DFT results

Calculations on ordered Mg₀.₅Zn₀.₅Se (R3m) (at p = 4.5 GPa) with PBEsol+U yield a mean atomic volume of 22.2 Å^3/atom.

With MACE-MPA-0 (machine-learned potential), we obtain for ordered Ba₀.₅Sr₀.₅RuO₃ (P4/mmm) a mean atomic volume of 13.0 Å^3/atom.

Calculations on AlAg (R-3m) with PBE+rVV10L yield a mean atomic volume of 16.7 Å^3/atom.

Calculations on Cs₄LiFeBr₈ (P4/mmm) with PET-OMat-S (machine-learned potential) yield a mean atomic volume of 47.4 Å^3/atom.

With PBEsol, we obtain for Pb2FeNbO6 (Pmm2) (spins alternating (100) planes) a mean atomic volume of 13.1 Å^3/atom.

Calculations on ZrSiO₄ (F-43m) (at p = 1.5 GPa) with PBEsol yield a mean atomic volume of 23.1 Å^3/atom. Experimentally, ZrSiO4 (I41/amd) at ambient pressure has a volume of 10.94 Å³/atom (diffraction).

With PBEsol, we obtain for Ta₂NbC₃ (I4/mmm) a mean atomic volume of 11.0 Å^3/atom.

Calculations on GeMo₃C₃Sn (P3m1) (at p = 10 GPa) with PBE yield a mean atomic volume of 14.7 Å^3/atom.

Calculations on LiAg2 (P2/m) (+1.5% uniaxial strain along [010]) with SevenNet-l3i5 (machine-learned potential) yield a mean atomic volume of 16.8 Å^3/atom.

Calculations on CuInSiO₄ (I2₁2₁2₁) with PBEsol yield a mean atomic volume of 12.2 Å^3/atom.

Calculations on PdAgAuIn (P3m1) with PET-OMat-S (machine-learned potential) yield a mean atomic volume of 18.7 Å^3/atom.

With MACE-MPA-0 (machine-learned potential), we obtain for RuBiFe₂O₆ (R3) a mean atomic volume of 12.4 Å^3/atom.